Computed values

hexagonal Y₂O₂S (space group P-3m1) by LAK -> volume 17 Å³ per atom
Ta₃CuZn₂ (space group P4/mmm) by GGA-PBEsol -> volume 15 Å³ per atom
TaCu5 (space group P-62m) by EAM (force field) -> volume 12 Å³ per atom
InGaBAlP4 (space group Pm) by GGA-PBEsol -> volume 19 Å³ per atom
Ta₂Co (space group I4/mcm) by GGA-PBEsol -> volume 15 Å³ per atom [experiment: volume = 15.49 Å³/atom (diffraction)]
Mg2SeS (space group P-4m2), 3 + 3 superlattice by LAK -> volume 25 Å³ per atom
SrAuIn₂Ge (space group I4mm), under uniaxial strain of +0.5% in the [110] direction by r²SCAN -> volume 25 Å³ per atom
TaWCo4 (space group Cmmm) by EAM (force field) (remark: doubtful: it relaxed to a cell whose proportions differ from the given one's by over 8%) -> volume 13 Å³ per atom
Mg₂Zn₂CdO₅ (space group Cm) by MACE-MPA-0 (machine-learned potential) -> volume 13 Å³ per atom
ScZrAl₄ (space group F-43m) by r2SCAN+SOC -> volume 18 Å³ per atom
HfMoCu (space group P4/nmm) by AM05 -> volume 16 Å³ per atom
MgPSe₃ (space group R-3) by HSE06+D3 -> volume 24 Å³ per atom [experiment: volume = 23.91 Å³/atom (diffraction)]